{"formula": "PtNi2CoAl2", "sg": "P4mm", "xc": "PET-OMat-S (machine-learned potential)", "remark": "without LO-TO splitting", "top optical phonon [cm⁻¹]": 325}
{"formula": "As2Ge2S2Te3", "sg": "Cm", "xc": "r2SCAN", "volume [Å³ per atom]": 27.6}
{"formula": "O6Pb2TaTi", "sg": "Fm-3m", "xc": "revTPSS", "density of states at the Fermi level [states/eV per atom]": 0.272}
{"formula": "Al8BSi5", "sg": "R-3m", "xc": "PBEsol", "volume [Å³ per atom]": 19.6}
{"formula": "N2VW", "sg": "R-3m", "xc": "LDA", "remark": "doubtful", "density of states within about 0.2 eV of the Fermi level [states/eV per atom]": 0.794, "mean Fermi velocity [10⁵ m/s]": 3.622}
{"formula": "PI3", "sg": "R-3", "case": "at 2 GPa", "xc": "GLLB-SC", "mean electron mass [electron masses]": 0.51}
{"formula": "GeO8SiSn2", "sg": "P2/m", "case": "+4.5% biaxial strain in the (001) plane, other dimensions held", "xc": "HSE06@PBE", "computed band gap [eV]": 2.03}
{"formula": "rutile TiO2", "sg": "P42/mnm", "xc": "vdW-DF", "remark": "doubtful", "mean electron mass [electron masses]": 0.91, "measured": "TiO2 (anatase, I41/amd): electron mass = 1 m_e (smallest effective mass, slightly oxygen-deficient)"}
{"formula": "orthorhombic ZnSiN2", "sg": "Pna21", "case": "at 15 GPa", "xc": "LDA", "volume [Å³ per atom]": 9.5}
{"formula": "InSbSe2Te", "case": "2D form, +2% biaxial strain in its plane", "xc": "PBEsol", "remark": "without LO-TO splitting", "top optical phonon [cm⁻¹]": 182}
{"formula": "SeTeZn2", "sg": "R3m", "case": "+1% uniaxial strain along [0001]", "xc": "Stillinger-Weber (force field)", "volume [Å³ per atom]": 25.8}
{"formula": "SiGe", "sg": "P-3m1", "xc": "GFN1-xTB (tight binding)", "remark": "without LO-TO splitting", "top optical phonon [cm⁻¹]": 439, "measured": "Si0.5Ge0.5 (diamond-type random alloy, Fd-3m): highest zone-centre phonon = 490 cm⁻¹ (film, 300 K, Raman scattering)"}
{"formula": "Ge3Si3C2", "sg": "Pmm2", "case": "+1.2% biaxial strain in the (001) plane", "xc": "PBEsol", "volume [Å³ per atom]": 15.8}
{"formula": "AsPPbSi", "sg": "R3m", "xc": "LDA", "volume [Å³ per atom]": 22.1}
{"formula": "NiS4Ta2", "case": "2D form, on the lattice of LiTa2S4", "xc": "PBE+SOC", "density of states within about 0.2 eV of the Fermi level [states/eV per atom]": 0.528}
{"formula": "AlGaIn4P6", "sg": "Cm", "case": "+2.25% shear strain between [001] and [010]", "xc": "PET-OMAD-S (machine-learned potential)", "energy relative to the unstrained cell [meV/atom]": 0.822, "shear stress [GPa]": 0.489}